PBE0 gives an Al substitutional on In (AlIn) (site 4 of 6) in In2PSb (Pm) (1 in every 12 substituted) a calculated widest gap near the Fermi level of 1.044 eV and a calculated gap between filled and empty levels of 1.044 eV.
In experiments on SrTiO3 (I4/mcm), the band gap is 3.26 eV (perovskite, single crystal, 3 K, optical absorption). HSE gives antiferrodistortive SrTiO3 a calculated widest gap near the Fermi level of 3.386 eV and a calculated gap between filled and empty levels of 3.386 eV.
optPBE-vdW predicts that an Al substitutional on Pb (AlPb) (site 3 of 5) in Pb5CdSe3Te3 (Pmm2) (1 in every 10 substituted) has a calculated widest gap near the Fermi level of 0.325 eV and a calculated gap between filled and empty levels of 0.000 eV.
In the lab, SiC (P63mc) shows a band gap of 3.0 eV (6H, 300 K). mBJ gives 6H-SiC (P63mc) a calculated widest gap near the Fermi level of 2.963 eV and a calculated gap between filled and empty levels of 2.963 eV.
r²SCAN+rVV10 gives a neutral native F interstitial (F_{i}) in Na3GaF6 (R-3) (30-atom simulation cell) a calculated widest gap near the Fermi level of 5.131 eV and a calculated gap between filled and empty levels of 1.742 eV.
r²SCAN predicts that a neutral vacancy on the Ta sublattice (VTa) in Ca2MnTaO6 (P2_1/m) (40-atom simulation cell) has a calculated widest gap near the Fermi level of 0.560 eV and a calculated gap between filled and empty levels of 0.000 eV.
In the lab, undoped Y2O3 (Ia-3) shows a band gap of 5.6 eV (approximate value). r²SCAN predicts that a Pb substitutional on Y (PbY) (site 1 of 2) in bixbyite Y2O3 (1 in every 16 substituted) has a calculated widest gap near the Fermi level of 2.933 eV and a calculated gap between filled and empty levels of 0.350 eV.
HSE gives AcHgO6I (P312) a calculated widest gap near the Fermi level of 3.133 eV and a calculated gap between filled and empty levels of 3.133 eV.
DD-r²SCANH gives Te substituting for S in AlSCl (C2/m) (1 in 12) a calculated widest gap near the Fermi level of 5.652 eV and a calculated gap between filled and empty levels of 5.652 eV.
DD-r²SCANH gives a neutral vacancy on the Pt sublattice (VPt) (8-fold site) in Nb4Pt5Ge5 (C2) (28-atom simulation cell) a calculated widest gap near the Fermi level of 0.880 eV and a calculated gap between filled and empty levels of 0.880 eV.
HISS gives Cd5Hg2Te7 (Cm) a calculated widest gap near the Fermi level of 1.107 eV and a calculated gap between filled and empty levels of 1.107 eV.
Measurements on Ba3Fe3Si2NbO14 (P321) find an ordered moment of 4.04 μB (for Fe, 1.5 K, neutron powder diffraction). HISS predicts that Ba3Fe3Si2NbO14 (P321) (remark: not the ground state) has a calculated widest gap near the Fermi level of 4.531 eV, a calculated gap between filled and empty levels of 4.531 eV and a largest spin moment on one atom of 4.064 μB.
Experimentally, Ni2GeO4 (Fd-3m) has an ordered moment of 2.2 μB (cubic, for Ni, 4.2 K). HSE predicts that spinel Ni2GeO4 has a calculated widest gap near the Fermi level of 3.782 eV, a calculated gap between filled and empty levels of 3.782 eV and a largest spin moment on one atom of 1.740 μB.
GGA-PBEsol predicts that a P substitutional on O (PO) (site 2 of 3) in Sr2Hf3O8 (C2/m) (1 in every 16 substituted) has a calculated widest gap near the Fermi level of 2.087 eV and a calculated gap between filled and empty levels of 0.241 eV.
Experiment gives undoped MgGeO3 (Pbca) an optical gap of 5.68 eV (polycrystal, 295 K, diffuse reflectance). HSE gives an In substitutional on Ge (InGe) in CaIrO3-type MgGeO3 (x_In = 16.7%) (remark: doubtful: the cell isn't fully relaxed) a calculated widest gap near the Fermi level of 3.260 eV, a calculated gap between filled and empty levels of 0.133 eV, a net spin moment of the cell of 1 μB and a largest spin moment on one atom of 0.217 μB.
Measurements on undoped AgAlS2 (I-42d) find a band gap of 3.13 eV (single crystal, room-temperature gap). HSE predicts that a Pb substitutional on Al (PbAl) in chalcopyrite AgAlS2 (1 in every 8 substituted) has a calculated widest gap near the Fermi level of 1.433 eV, a calculated gap between filled and empty levels of 0.525 eV, a net spin moment of the cell of 0.999 μB and a largest spin moment on one atom of 0.132 μB.
Experiment gives Cu3N (Pm-3m) a band gap of 1.75 eV. DFT-LDA gives cubic Cu3N a calculated widest gap near the Fermi level of 0.240 eV and a calculated gap between filled and empty levels of 0.240 eV.
r²SCAN+rVV10+SOC predicts that a La substitutional on Th (LaTh) in ThOI2 (R3m) (1 in every 7 substituted) has a calculated widest gap near the Fermi level of 1.579 eV and a calculated gap between filled and empty levels of 0.000 eV.
SCAN+rVV10 predicts that Rb3MgH5 (I4/mcm) has a calculated widest gap near the Fermi level of 3.382 eV and a calculated gap between filled and empty levels of 3.382 eV.
HSE predicts that a Te substitutional on Cl (TeCl) in LiAgCl2 (P-4m2) (1 in every 16 substituted) has a calculated widest gap near the Fermi level of 1.709 eV, a calculated gap between filled and empty levels of 1.428 eV, a net spin moment of the cell of 1 μB and a largest spin moment on one atom of 0.425 μB.
HSE predicts that a neutral native Te interstitial (Te_{i}) in Cd3Hg3S5Te (P3m1) (36-atom simulation cell) has a calculated widest gap near the Fermi level of 0.478 eV and a calculated gap between filled and empty levels of 0.478 eV.
HSE predicts that a Pb substitutional on Sn (PbSn) in Na2CdSnTe4 (I-4) (1 in every 4 substituted) has a calculated widest gap near the Fermi level of 1.420 eV and a calculated gap between filled and empty levels of 1.420 eV.
r²SCANh predicts that a Be substitutional on Mg (BeMg) (site 1 of 2) in Mg3Cd3Zn2S8 (P-4) (1 in every 6 substituted) has a calculated widest gap near the Fermi level of 3.265 eV and a calculated gap between filled and empty levels of 3.265 eV.
optB88-vdW predicts that Mn2SCl2 (C2/m) has a calculated widest gap near the Fermi level of 1.294 eV and a calculated gap between filled and empty levels of 1.294 eV.